{"compound": "rhombohedral Cd3Mg2S3Se2", "space_group": "R3m", "system": "+3% equibiaxial strain in (0001)", "method": "PBEsol", "average volume per atom [A^3/atom]": 26.0}
{"compound": "delta-GaSe", "space_group": "P63mc", "system": "-2% uniaxial deformation along [11-20]", "experimental value": "unstrained GaSe (P63mc): volume 24.41 Å³/atom (diffraction)", "method": "PBEsol+D3", "average volume per atom [A^3/atom]": 23.5}
{"compound": "trigonal Hf3O2S2Sc", "space_group": "P3m1", "method": "HSE12s", "average volume per atom [A^3/atom]": 14.0}
{"compound": "γ-P3N5", "space_group": "Imm2", "system": "-3% uniaxial strain along [100]", "experimental value": "unstrained P3N5 (Imm2): volume 9.25 Å³/atom (diffraction)", "method": "PBEsol", "average volume per atom [A^3/atom]": 9.1}
{"compound": "rhombohedral CGe6Si", "space_group": "R3m", "system": "-0.5% uniaxial deformation along [0001]", "method": "HSE06", "average volume per atom [A^3/atom]": 19.7}
{"compound": "trigonal ordered Ga0.5Al0.5As", "space_group": "P3m1", "system": "+1.5% equibiaxial strain in (0001)", "method": "r2SCAN", "average volume per atom [A^3/atom]": 23.4}
{"compound": "monoclinic CdHgMg2Te4", "space_group": "Pm", "method": "SOGGA", "average volume per atom [A^3/atom]": 32.9}
{"compound": "monoclinic ordered Ta0.25Nb0.75S2", "space_group": "C2/m", "method": "GFN1-xTB (tight binding)", "average volume per atom [A^3/atom]": 15.4}
{"compound": "monoclinic C2TaVW2", "space_group": "Cm", "method": "PET-OMat-S (machine-learned potential)", "average volume per atom [A^3/atom]": 12.6}
{"compound": "trigonal SSe2Sr3", "space_group": "P-3m1", "method": "r2SCAN+D3(BJ)", "average volume per atom [A^3/atom]": 29.2}
{"compound": "cubic AgHf2Ni", "space_group": "Fm-3m", "method": "PET-OMat-S (machine-learned potential)", "average volume per atom [A^3/atom]": 17.9}
{"compound": "trigonal As2In3N", "space_group": "P3m1", "method": "r2SCAN", "average volume per atom [A^3/atom]": 23.9}